DFT results

r2SCAN meta-GGA predicts that Sc2CO (space group R-3m) (-0.8% biaxial strain in the (0001) plane) has a near-Fermi-level density of states (DOS, window half-width ≈ 0.2 eV) of 0.040 states/eV per atom, a ΔE vs. the undeformed cell of 2.196 meV per atom and an average in-plane stress (tensile positive) of -3.385 GPa.

Experiment gives unstrained SnO2 (rutile, P42/mnm) a band gap of 3.8 eV (powder, UV-vis-NIR diffuse reflectance). GW (G₀W₀@PBE) gives rutile SnO2 (space group P42/mnm) (+3% strain applied along the [001] axis) a calculated E_gap of 2.14 eV.

DFT (PBEsol) gives cubic CoMn (space group Pm-3m) (+3% isotropic strain within the (111) plane) a volume of 11.6 Å3/atom.

DFT (PBE) predicts that trigonal Co3Rh2Ru (space group P3m1) has a near-Fermi-level density of states (DOS, window half-width ≈ 0.2 eV) of 1.105 states/eV per atom, a spin polarization near the Fermi level of -13.59 % and a largest on-site spin moment of 1.778 Bohr magnetons.

r2SCAN meta-GGA predicts that tetragonal PbSiGe2 (space group P-4m2) (-1% isotropic strain within the (001) plane) has a volume of 25.7 Å3/atom.

PBE+D3(BJ) gives TeSe5 (space group P2) a ρ_calc of 5.667 g cm⁻³ and an average nearest-neighbor distance ⟨d_NN⟩ of 2.490 angstrom.

PBE+U gives monoclinic Fe4GdBaO7 (space group P21) a lattice parameter a of 6.391 angstrom, a b of 10.57 angstrom, a c of 6.548 angstrom and a β (conventional cell) of 119.0 °.

When NbLiO3 (R3c) is measured, the optical gap is 3.78 eV (ferroelectric, direct, optical absorption). r2SCAN meta-GGA predicts that rhombohedral NbLiO3 (space group R3c) has a calculated E_gap of 3.97 eV.

revPBE+SOC predicts that α-GeTe (+0.8% isotropic strain within the (11-20) plane) has a calculated smallest direct gap of 0.510 eV.

r2SCAN meta-GGA predicts that rhombohedral LuLaO3 (space group R-3c) has a hole conductivity effective mass (directional harmonic mean) of 0.973 m_0.

SevenNet-l3i5 (machine-learned potential) predicts that Sr2AlBiO6 (space group P4/mmm) has a shear modulus (VRH average) of 84.24 GPa, a Young's modulus (Voigt–Reuss–Hill average) of 206.3 GPa, an elastic constant C11 of 259.2 GPa, an elastic constant C12 of 64.57 GPa, an elastic constant C13 of 59.38 GPa and an elastic constant C33 of 238.8 GPa.

PET-OMat-S (machine-learned potential) gives Li2MnFeO4 (space group P2) a volume of 9.5 Å3/atom.